Simulation summary

| Formula | Space group | Case | Theory | Calculated band gap [eV] | expt. |
|---|---|---|---|---|---|
| 4H-SiC | - | - | DFT (r2SCAN) | 2.61 | band gap = 3.25 eV (4H, 300 K) |
| Zr3Ti4N7 | C2/m | -1.6% uniaxial strain along [001] | r2SCAN+SOC | 0.00 | - |
| B-Ta2O5 | C2/c | -1.2% (001) biaxial strain | DFT-PBEsol | 3.14 | unstrained Ta2O5 (orthorhombic): band gap = 4.1 eV |
| NaCl-type SrO | - | at 4 GPa | GW (G0W0 from PBE) | 4.92 | SrO (rocksalt, Fm-3m) at ambient pressure: band gap = 6.1 eV (powder, O K-edge XES and XAS) |
| CdS | P6_3mc | keeping the CdSe lattice | DFT (LDA) | 0.64 | unstrained CdS (P63mc): band gap = 2.42 eV |
| LuSc3O6 | R3 | - | DFT-PBEsol | 4.17 | - |
| ordered AlAs0.5Sb0.5 | R3m | +2.4% (10-10) biaxial strain | PBE0@PBE | 1.38 | - |
| β-TaNO | P2_1/c | - | HSE06@PBE | 3.30 | band gap = 2.4 eV |
| thortveitite-type Mg2As2O7 | C2/m | -0.8% uniaxial strain along [100] | HSE06@PBE | 5.16 | - |
| α-GeS | - | - | GW (G0W0 from PBE) | 1.43 | band gap = 1.8 eV (orthorhombic) |
| Pb2MoO5 | C2/m | -2% uniaxial strain along [010] | HSE06@PBE | 3.86 | unstrained Pb2MoO5 (C2/m): band gap = 4.25 eV (single crystal, optical absorption edge) |
| NaAgSe | P4/nmm | +1.5% (001) biaxial strain | hybrid DFT (HSE06) | 1.05 | - |
| wurtzite GaN | P63mc | - | hybrid DFT (HSE06) | 2.98 | band gap = 3.4 eV (hexagonal) |
| Li2ScTaS4 | P2/m | -3% uniaxial strain along [010] | optB88-vdW | 0.00 | - |
| HfSiO4 | F-43m | -2.4% uniaxial strain along [111] | DFT-PBEsol | 4.89 | unstrained HfSiO4 (amorphous): band gap = 6.0 eV |
| 2H-SnS2 | - | -0.8% (0001) biaxial strain | GLLB-SC | 2.42 | SnS2 (P-3m1): band gap = 2.1 eV (n-type) |